Rb2PbIBr6 in #2
functional: r2SCAN+rVV10
volume: 36.1 Å³/atom

RbBa2PuO6 in #14
functional: r2SCAN+U
volume: 18.5 Å³/atom

La3YFe4O12 in #6
functional: r2SCAN+U
volume: 12.0 Å³/atom

Zr15VO32 in #1
functional: r2SCAN+U
volume: 11.7 Å³/atom

NaScSeS in R3m
functional: DFT (r2SCAN)
volume: 21.5 Å³/atom

CaMn2O(PO4)2 in #62
functional: r2SCAN+U
volume: 11.9 Å³/atom

MnZrF6 in #12
functional: r2SCAN+U+rVV10
volume: 13.8 Å³/atom

K7PbBi2B15O30 in #155
functional: DFT (r2SCAN)
volume: 14.3 Å³/atom
experiment: volume 13.91 Å³/atom (296 K, diffraction)

Ba2CmIrO6 in #225
functional: DFT (r2SCAN)
volume: 15.1 Å³/atom

Fe2NbAl in #123
functional: DFT (r2SCAN)
volume: 13.6 Å³/atom

CuNi2S4 in #65
functional: DFT (r2SCAN)
volume: 15.6 Å³/atom

Nb2Ru5ZnB2 in #127
functional: DFT (r2SCAN)
volume: 12.7 Å³/atom